Computed values

Zr3InCN in P-3m1, No. 164 / r²SCAN / lattice constant a 3.327 Å / unit-cell edge length c 20.21 Å
Te2SeO7, V substituting for Te in a sheet, 1 in 8 / HSE / lattice constant a 4.907 Å / cell length b 8.868 Å / thickness d from the bottommost to the topmost atom 9.445 Å / avg. dopant–NN distance (5 neighbors) 1.874 Å / ΔA_atom/A_atom 3.180 %
Ti2Ta, (10-11) film, thickness ≈ 9 Å / GGA-PBEsol / lattice constant a 4.611 Å / cell length b 9.704 Å / average nearest-neighbour interatomic distance 2.652 Å / thickness d from the bottommost to the topmost atom 6.759 Å
ordered In0.5Ga0.5P0.25As0.75 in Cmm2, No. 35, Al on the In site, substitution level 1/8 / r²SCAN / lattice constant a 8.181 Å / cell length b 8.203 Å / unit-cell edge length c 5.837 Å / avg. dopant–NN distance (4 neighbors) 2.448 Å / lattice volume change on a per-atom basis -1.418 %
CdIn2Se4 in Fmm2, No. 42, Pb on the In site (site 2 of 2), substitution level 1/8 / r²SCAN / lattice constant a 8.311 Å / cell length b 8.317 Å / unit-cell edge length c 24.06 Å / avg. dopant–NN distance (4 neighbors) 2.793 Å / lattice volume change on a per-atom basis 1.556 %
rhombohedral LaAlO3 in R-3c, No. 167, W on the Al site, substitution level 1/8 / r²SCAN / lattice constant a 5.434 Å / unit-cell edge length c 13.19 Å / avg. dopant–NN distance (6 neighbors) 2.053 Å / lattice volume change on a per-atom basis 3.060 %
Hf3Cr2C2N3 in R3m / GGA-PBEsol / lattice constant a 3.146 Å / unit-cell edge length c 36.58 Å
SrIr2O6 in P-31m, No. 162, Fe on the Ir site, substitution level 1/6 / r²SCAN (remark: doubtful) / lattice constant a 5.221 Å / unit-cell edge length c 5.258 Å / avg. dopant–NN distance (6 neighbors) 1.862 Å / lattice volume change on a per-atom basis -2.069 %
Zr3GeO8 in I-42m, No. 121, Cu on the Zr site (4-fold site), substitution level 1/12 / HSE / lattice constant a 4.997 Å / unit-cell edge length c 10.50 Å / avg. dopant–NN distance (4 neighbors) 1.858 Å / lattice volume change on a per-atom basis 0.219 %
B33 ZrAl, Ta on the Zr site, substitution level 1/12 / r²SCAN / lattice constant a 3.338 Å / cell length b 10.85 Å / unit-cell edge length c 4.264 Å / avg. dopant–NN distance (13 neighbors) 3.086 Å / lattice volume change on a per-atom basis -1.684 %
La2Se3 in P21/m, No. 11, As on the Se site (4-fold site), substitution level 1/24 / HSE / lattice constant a 8.340 Å / cell length b 4.276 Å / unit-cell edge length c 8.545 Å / avg. dopant–NN distance (4 neighbors) 2.999 Å / lattice volume change on a per-atom basis 0.038 %
NbRu2Al in Fm-3m, No. 225 / r²SCAN / lattice constant a 6.156 Å; vs observed: a = 6.15 Å (295 K, powder X-ray diffraction)